Calculated properties

Compound & Space group & Case & Functional & Remark & Result & experimental value \\
\hline
MoMnFeZn & F-43m & - & PBEsol+DMFT & - & maximum dynamically screened moment of a d shell in the paramagnetic state 0.992 μ_B; largest instantaneous d-shell moment m$_{inst}$ 2.179 μ_B; mass enhancement m*/m 1.807 & - \\
cubic perovskite SrSiO$_3$ & - & -1.5% (001) biaxial strain & DFT-LDA & - & strain energy 5.674 meV atom⁻¹; mean in-plane stress (negative in compression) -6.463 GPa & - \\
SiH$_3$F & P2$_1$/c & - & HSE06+BSE & - & electron–hole binding energy of the lowest direct excitonic state 2.487 eV; first bright exciton energy E$_X$ 5.286 eV; n$_{BSE}$(589 nm) 1.597 & - \\
CrAu$_5$As & P4/mmm & - & GGA-PBEsol & not the ground state; doubtful & magnetocrystalline anisotropy energy (MAE, easy axis positive) 0.058 meV atom⁻¹; K$_{MCA}$ (> 0 for an easy axis) 0.520 MJ/m³ & - \\
Mg2InN & R-3m & - & PET-OMat-S (machine-learned potential) & - & elastic stiffness c44 9.46 GPa; Poisson's ratio (Hill) 0.292; v$_L$ (polycrystal) 4.912 km s⁻¹; polycrystalline shear wave velocity 2.663 km s⁻¹; Debye temperature Θ$_D$ from the average sound velocity 342.1 K & - \\
Mg$_3$CdHf$_4$Co$_6$ & Pm & - & MS1 & doubtful: it includes the strain energy of another functional's geometry & E$_f$ -0.03 eV/atom & - \\
Ag$_3$CrH$_6$ & C2/m & - & GGA-PBEsol & without LO-TO splitting & maximum zone-center phonon frequency (no LO-TO splitting) 1543 cm⁻¹ & - \\
Rh$_4$CoSi$_2$ & R$\bar{3}$m & UUD spin structure & r²SCAN & - & maximum local spin moment 1.933 μ_B & - \\
TlPbCl$_3$ & Pnma & - & r²SCAN & - & E$_f$ -1.31 eV/atom & - \\
Ag$_2$CdGeTe$_3$S & Cm & Cm ordering, 67% unlike pairs & PET-OMat-S (machine-learned potential) & - & atomic volume 30.5 A^3/atom & - \\
Mo$_4$Co$_3$Ni$_3$ & P3m1 & - & optPBE-vdW & - & electronic density of states near the Fermi level (within about 0.2 eV) 1.094 states/eV per atom; spin polarization P close to the Fermi level -31.97 %; maximum local spin moment 1.684 μ_B & - \\
Cs$_5$LiSbAs & R3m & - & HSE & - & calculated VBM–CBM gap 1.22 eV & - \\
MgH2 & Pnma & - & HSE & - & calculated lowest direct band-gap energy E$_{dir}$ 4.357 eV & - \\
CoCuAl & F$\bar{4}$3m & - & PET-OMat-S (machine-learned potential) & - & G$_H$ 3.76 GPa; Young's modulus E in the Hill approximation 11.15 GPa; elastic stiffness c11 121.4 GPa; elastic stiffness c12 119.5 GPa; elastic stiffness c44 8.55 GPa; Poisson's ratio (Hill) 0.484 & - \\
HfZrTi$_2$Ni$_2$Ru$_2$ & P$\bar{4}$m2 & - & HSE & - & atomic volume 15.3 A^3/atom & - \\
Zr4CrC2N3 & I4mm & - & GGA-PBEsol & not the ground state & electronic density of states near the Fermi level (within about 0.2 eV) 0.434 states/eV per atom; spin polarization P close to the Fermi level 33.67 %; maximum local spin moment 1.868 μ_B & - \\
In$_2$TiF$_6$ & P$\bar{3}$m1 & - & N12-SX & - & calculated VBM–CBM gap 3.92 eV & - \\
Ti$_5$Co & P4/mmm & - & PET-OMat-S (machine-learned potential) & without LO-TO splitting & maximum zone-center phonon frequency (no LO-TO splitting) 282 cm⁻¹ & - \\
Mg$_2$V$_3$O$_8$ & C2/m & +1.5% (001) biaxial strain & HSE & - & calculated VBM–CBM gap 2.01 eV & - \\
CoPt$_2$Ni$_3$ & Pmmm & at 4 gigapascals & WC & - & electronic density of states near the Fermi level (within about 0.2 eV) 1.288 states/eV per atom; spin polarization P close to the Fermi level -62.80 %; maximum local spin moment 1.918 μ_B & - \\
ScZrSnN & P$\bar{6}$m2 & - & MACE-MPA-0 (machine-learned potential) & - & B$_0$ 132 GPa & - \\
ZnP2 & Pna21 & - & PET-MAD-S 1.6 (machine-learned potential) & - & atomic volume 19.7 A^3/atom & ZnP2 (P41212): volume 19.99 Å³/atom (diffraction) \\
Pb2STe & P4/mmm & - & DFT-LDA & doubtful: it includes the strain energy of another functional's geometry & E$_f$ -0.40 eV/atom & - \\
C$_5$H$_4$N$_2$O$_2$ & P2$_1$/m & - & HISS & - & CBM effective mass 2.48 mₑ & - \\
Fe$_6$Co & R$\bar{3}$m & at 1.5 gigapascals & MACE-MPA-0 (machine-learned potential) & - & atomic volume 11.7 A^3/atom & - \\
TaFeNi$_2$ & P4/mmm & - & PET-OMat-S (machine-learned potential) & - & G$_H$ 104.3 GPa; Young's modulus E in the Hill approximation 265.6 GPa; total energy with respect to the Amm2 structure -12.77 meV atom⁻¹; Poisson's ratio (Hill) 0.274; v$_L$ (polycrystal) 5.289 km s⁻¹; polycrystalline shear wave velocity 2.954 km s⁻¹ & - \\
UBi$_2$O$_6$ & P$\bar{3}$m1 & +3% (0001) biaxial strain & HISS & - & calculated VBM–CBM gap 3.34 eV & - \\
La$_4$NbAs$_2$Te & P2/m & - & r²SCAN & - & E$_f$ -0.92 eV/atom & - \\
Au$_3$In$_2$ & R$\bar{3}$m & - & r²SCAN-L & - & E$_f$ -0.15 eV/atom & - \\
CaLaGaPb & Amm2 & - & PET-OMat-S (machine-learned potential) & - & G$_H$ 21.09 GPa; Young's modulus E in the Hill approximation 54.37 GPa; Poisson's ratio (Hill) 0.289; v$_L$ (polycrystal) 3.392 km s⁻¹; polycrystalline shear wave velocity 1.848 km s⁻¹; Debye temperature Θ$_D$ from the average sound velocity 196.1 K & - \\
CrAlF$_6$ & P4/mmm & 120° spin spiral & PBEsol+U & - & magnetic moment 0.00 μ_B/atom & - \\
PtRh$_3$Al$_4$ & Im$\bar{3}$m & - & WC & - & electronic density of states near the Fermi level (within about 0.2 eV) 0.535 states/eV per atom & - \\